DFT results

PaF5 (protactinium(V) fluoride) (space group I4/m, #87); r2SCAN+rVV10; shear modulus G: 16 GPa; E-modulus: 42 GPa
hcp osmium; r2SCAN; shear modulus G: 280 GPa; E-modulus: 691 GPa [measured: shear modulus = 275.2 GPa (single crystal, Hill average of measured single-crystal constants), Young's modulus = 675.2 GPa (single crystal, Hill average of measured single-crystal constants)]